When 2H-WSe2 [P63/mmc] (-2.4% biaxial strain in the (0001) plane) is calculated with PBE+D3(BJ), the mean atomic volume is 19.1 Å³ per atom. In the lab, unstrained WSe2 (P63/mmc) shows a volume of 20.15 Å³/atom (diffraction).